Crystal & Symmetry & System & lab value & Functional & Remark & Highest optical phonon frequency at Γ [cm⁻¹] \\
\hline
Bi$_2$PbY & P4/mmm & - & - & PBEsol & without LO-TO splitting & 107 \\
wurtzite gallium arsenide & - & +3% equibiaxial strain in (0001) & GaAs (P63mc): highest zone-centre phonon 267 cm⁻¹ (nanostructure, Raman scattering at room temperature) & GFN1-xTB (tight binding) & without LO-TO splitting & 207 \\